Formula & Symmetry & System & Method & Result & experiment \\
\hline
ordered Mn$_{3}$Sn$_{0.5}$Ge$_{0.5}$C & #123 & uniaxial strain ∥ [001]: +2% & DFT (PBE) & lattice parameter along the a axis 3.834 Å; c lattice constant 7.854 Å; density 7.838 g/cm3; average nearest-neighbor distance 2.082 Å; shortest Sn nearest-neighbour distance 2.711 Å; first-shell Sn bond distance (max.) 2.830 Å & - \\
AuTe2I & Pmma & +0.5% uniaxial strain along [001] & r2SCAN meta-GGA & lattice parameter along the a axis 12.94 Å; lattice parameter b 4.091 Å; c lattice constant 4.830 Å; density 7.521 g/cm3; average nearest-neighbor distance 2.890 Å; shortest Au nearest-neighbour distance 2.713 Å & AuTe2I (Pmma): a = 12.579, b = 4.056, c = 4.741 Å (diffraction, on the paper's own axes) \\